{"formula": "AlLi₂PTe", "sg": "No. 123", "case": "on the lattice of Li2GaPTe", "xc": "PET-OMat-S (machine-learned potential)", "lowest optical phonon frequency at Γ (imaginary shown as negative) [cm^-1]": -28.62}
{"formula": "boron nitride (BN)", "sg": "No. 187", "case": "+4.5% biaxial strain in the (0001) plane", "xc": "GFN1-xTB (tight binding)", "remark": "without LO-TO splitting", "maximum zone-center phonon frequency (no LO-TO splitting) [cm^-1]": 1008, "measured": "unstrained BN (hexagonal, P63/mmc): highest zone-centre phonon = 1370 cm⁻¹ (Lorentz oscillator parameters from literature infrared data)"}
{"formula": "GaLu3O6", "sg": "R3", "xc": "DFT-PBEsol", "calculated band gap Eg [eV]": 3.74}
{"formula": "vanadyl molybdate (VMoO₅)", "sg": "No. 85", "case": "+2.4% biaxial strain in the (001) plane", "xc": "rev-vdW-DF2", "DOS within ~0.4 eV of EF [states/eV per atom]": 0.256, "DOS spin polarization near EF [%]": 25.86, "maximum atom-resolved spin moment [Bohr magnetons]": 0.597, "ΔE vs. the undeformed cell [meV/atom]": 3.688, "direction-averaged in-plane stress σip (positive for tension) [GPa]": 2.172, "measured": "unstrained VMoO5 (P4/n): ordered moment = 0.41 μB (for V, 2 K, neutron powder diffraction)"}
{"formula": "copper nickel vanadium oxide Cu₂NiV₃O₈", "sg": "No. 12", "xc": "PBE+U", "maximum atom-resolved spin moment [Bohr magnetons]": 1.750}
{"formula": "LuGe₂TaO₆", "sg": "No. 123", "xc": "MACE-MPA-0 (machine-learned potential)", "V/N [A^3/atom]": 14.1}
{"formula": "platinum palladium silicide PtPdSi₂", "sg": "No. 26", "case": "+2% uniaxial strain along [001]", "xc": "DFT-r2SCAN", "largest Pd–ligand distance in the first coordination shell [Å]": 2.924, "average transverse strain [%]": -0.602}
{"formula": "InTe", "sg": "Fm-3m", "xc": "DFT-PBE", "DOS within ~0.2 eV of EF [states/eV per atom]": 0.506, "⟨vF⟩ [10⁵ m/s]": 9.177, "free-carrier plasma energy averaged over all directions [eV]": 6.436, "orientationally averaged ρλ figure of merit [10⁻¹⁶ Ω m²]": 12.23}